First-principles data

[HISS] C14H12F12I2N2 (space group P-1), at 4 GPa: calculated direct band gap = 5.566 eV
[GW (G0W0@HSE06)] C10H6O6 (space group C2/c), at 0.5 GPa: calculated direct band gap = 5.016 eV
[HSE06] Mo2 Re1 Te8 V1 (space group Imm2): calculated direct band gap = 1.130 eV
[Hartree-Fock] Ba1 Lu2 O5 Pd1 (space group P4/mbm): calculated direct band gap = 12.78 eV
[HSE06] Cu6 Ta1 Te8 V1 (space group P-4m2), +1% biaxial strain in the (110) plane: calculated direct band gap = 1.637 eV, directional harmonic mean hole mass ⟨1/m_h*⟩⁻¹ = 0.429 mₑ, elastic strain energy = 0.598 meV atom⁻¹, half-trace of the in-plane stress tensor (compression negative) = 0.567 GPa
[HSE06] ZnSeO4 (space group I41/a): calculated direct band gap = 4.649 eV
[HSE06] cubic antiperovskite Ca3GeO (space group Pm-3m), at 1 GPa: calculated direct band gap = 0.507 eV, median photon energy hν for optical transitions = 3.195 eV; vs observed: Ca3GeO (Imma): optical gap = 0.8 eV (from a Tauc plot for a direct gap, at room temperature, by diffuse reflectance, on a pressed powder)
[HSE06+D3(BJ)] Cl6 W1 (space group P-31m): calculated direct band gap = 2.587 eV
[SCAN+rVV10] C3 Ge4 Si1 (space group I-42m), +4.5% biaxial strain in the (100) plane: calculated direct band gap = 0.244 eV
[MS1] In4 P4 Se1 Zn1 (space group R3m), +1.6% biaxial strain in the (0001) plane: calculated direct band gap = 0.919 eV
[HSE06] C4H7BrINTe2 (space group Cc), at 6 GPa: calculated direct band gap = 2.317 eV, directional harmonic mean hole mass ⟨1/m_h*⟩⁻¹ = 1.712 mₑ
[HSE06] Bi2SbS2 (space group C2/m), +1.5% biaxial strain in the (001) plane: calculated direct band gap = 0.908 eV, elastic strain energy = 1.633 meV atom⁻¹, half-trace of the in-plane stress tensor (compression negative) = 0.737 GPa
[HSE06] La2Zr2O7 (space group C2/m), +3% biaxial strain in the (001) plane: calculated direct band gap = 5.617 eV, elastic strain energy = 15.24 meV atom⁻¹, half-trace of the in-plane stress tensor (compression negative) = 4.348 GPa
[DD-RSH-CAM] SnS2O8 (space group C2/m), at 1 GPa: calculated direct band gap = 7.323 eV
[SCAN] tetragonal LaVO4: calculated direct band gap = 3.478 eV
[HSE06] naquite (FeSi), -1.5% biaxial strain in the (110) plane: calculated direct band gap = 1.515 eV, median photon energy hν for optical transitions = 4.789 eV, elastic strain energy = 9.128 meV atom⁻¹, half-trace of the in-plane stress tensor (compression negative) = -9.295 GPa; vs observed: unstrained FeSi (P213): smallest direct gap = 0.08 eV (single crystal, 4.2 K, infrared reflectivity and THz spectroscopy)